According to r2SCAN+rVV10, Ge incorporated on the P sublattice in NiPSe3 (space group C2/m) (1 out of 6) (remark: not the ground state) has a calculated largest energy gap near the Fermi level of 0.251 eV and a calculated gap between the highest occupied and lowest unoccupied levels of 0.000 eV. In the lab, undoped NiPSe3 (C2/m) shows an optical gap of 1.2 eV.
At the M06 level, KH2N (space group P2_12_12) shows a calculated largest energy gap near the Fermi level of 4.319 eV and a calculated gap between the highest occupied and lowest unoccupied levels of 4.319 eV.
According to evGW0@r2SCAN, a neutral Ni-on-Mn antisite in Ca3MnNiO6 (space group R-3c) (44-atom cell) (remark: not the ground state) has a calculated largest energy gap near the Fermi level of 3.683 eV and a calculated gap between the highest occupied and lowest unoccupied levels of 3.683 eV.
At the HSE06 hybrid DFT level, S incorporated on the O sublattice (next to 4 Al) in calcium titanate-type MgAl2O4 (doped with 2.5% sulfur) shows a calculated largest energy gap near the Fermi level of 6.208 eV and a calculated gap between the highest occupied and lowest unoccupied levels of 6.208 eV.
According to HISS, Cr incorporated on the Mg sublattice in cubic Mg3N2 (1 out of 24) has a calculated largest energy gap near the Fermi level of 2.330 eV, a calculated gap between the highest occupied and lowest unoccupied levels of 2.330 eV, a total magnetization of the cell of 4 Bohr magnetons and a largest local spin magnetic moment μ_spin of 3.132 Bohr magnetons. Experimentally, undoped Mg3N2 (anti-bixbyite, Ia-3) has a band gap of 2.8 eV.
At the DFT (PBEsol) level, O incorporated on the N sublattice in Zn4P6N12Se (space group I-43m) (1 out of 24) shows a calculated largest energy gap near the Fermi level of 3.948 eV and a calculated gap between the highest occupied and lowest unoccupied levels of 0.000 eV.
At the DSH level, MgZn3S4 (space group P3m1) shows a calculated largest energy gap near the Fermi level of 4.177 eV and a calculated gap between the highest occupied and lowest unoccupied levels of 4.177 eV. In the lab, Zn0.75Mg0.25S (alloy, P63mc) shows a band gap of 3.95 eV (film, 300 K, optical transmission).
According to MVS, a neutral missing K atom (14-fold site) in K3Cu3As2 (space group R-3m) (32-site supercell) has a calculated largest energy gap near the Fermi level of 1.630 eV and a calculated gap between the highest occupied and lowest unoccupied levels of 0.000 eV.